{"compound": "bismuth magnesium titanate", "space_group": "R3, No. 146", "method": "HSE", "E_f [eV atom⁻¹]": -2.08}
{"compound": "AgCd2ScSe2S2", "space_group": "Cm", "method": "r2SCAN+rVV10", "E_f [eV atom⁻¹]": -0.95}
{"compound": "Ca₂Ag₁₂Ga₅", "space_group": "R3̄m, No. 166", "method": "r²SCAN", "E_f [eV atom⁻¹]": -0.14}
{"compound": "ScMoN₂", "space_group": "P6₃/mmc, No. 194", "method": "r²SCAN", "E_f [eV atom⁻¹]": -1.23}
{"compound": "Zr5Si4", "space_group": "P41212", "method": "GGA-PBEsol", "E_f [eV atom⁻¹]": -0.98, "lab value": "formation enthalpy = -195.3 kcal/mol, or -0.941 eV/atom (298 K)"}
{"compound": "Hf2Zr6Pd3Ag", "space_group": "P4/mmm", "method": "r²SCAN", "E_f [eV atom⁻¹]": -0.40}
{"compound": "dipotassium oxalate", "space_group": "Pbam, No. 55", "method": "r²SCAN", "E_f [eV atom⁻¹]": -1.68, "lab value": "formation enthalpy = -1347 kJ/mol (powder, 298.15 K, solution calorimetry)"}
{"compound": "Ba₂PdO₄", "space_group": "I4/mmm, No. 139", "system": "ISPIN = 1", "method": "r²SCAN", "E_f [eV atom⁻¹]": -1.98}
{"compound": "Cs₂CaBr₄", "space_group": "I4/mmm, No. 139", "method": "r²SCAN", "E_f [eV atom⁻¹]": -2.20}
{"compound": "Ac₂InTe", "space_group": "P4/mmm, No. 123", "method": "r²SCAN", "E_f [eV atom⁻¹]": -1.13}
{"compound": "Ca₄Pd₃Cu", "space_group": "Pmm2, No. 25", "method": "revTPSS", "E_f [eV atom⁻¹]": -0.42}
{"compound": "Sc₆Fe₂Tl", "space_group": "Immm, No. 71", "method": "r²SCAN", "E_f [eV atom⁻¹]": -0.14}
{"compound": "Ni5Ir4", "space_group": "I4/mmm", "method": "r²SCAN", "E_f [eV atom⁻¹]": 0.06}
{"compound": "Ag3ZnF6", "space_group": "P21/c", "method": "r²SCAN", "E_f [eV atom⁻¹]": -1.63}
{"compound": "EuPd₃B", "space_group": "Pm3̄m, No. 221", "method": "GGA-PBEsol", "E_f [eV atom⁻¹]": -0.53}
{"compound": "LaPt₂Zn₉", "space_group": "I4₁/amd, No. 141", "method": "r²SCAN", "E_f [eV atom⁻¹]": -0.49}
{"compound": "BiTa₃O₉", "space_group": "P2₁/m, No. 11", "method": "r2SCANh", "E_f [eV atom⁻¹]": -2.78}
{"compound": "Zr₁₈N", "space_group": "P3̄m1, No. 164", "system": "ISPIN = 1", "method": "r²SCAN", "E_f [eV atom⁻¹]": -0.21}
{"compound": "TaNi3", "space_group": "Pmmn", "method": "r²SCAN", "E_f [eV atom⁻¹]": -0.33}
{"compound": "Ca₄₈GaGe₇O₆₄", "space_group": "Fm3̄m, No. 225", "method": "r²SCAN", "E_f [eV atom⁻¹]": -2.94}
{"compound": "Ni₂Pt", "space_group": "I4₁/amd, No. 141", "method": "r²SCAN", "E_f [eV atom⁻¹]": -0.10}
{"compound": "HfMoAl", "space_group": "Imma, No. 74", "method": "r²SCAN", "E_f [eV atom⁻¹]": -0.35}
{"compound": "lead bismuth niobate", "space_group": "Cmc2₁, No. 36", "method": "HSE", "E_f [eV atom⁻¹]": -1.98}
{"compound": "CaTm₂Te₄", "space_group": "P2/m, No. 10", "method": "r2SCAN+rVV10", "E_f [eV atom⁻¹]": -1.71}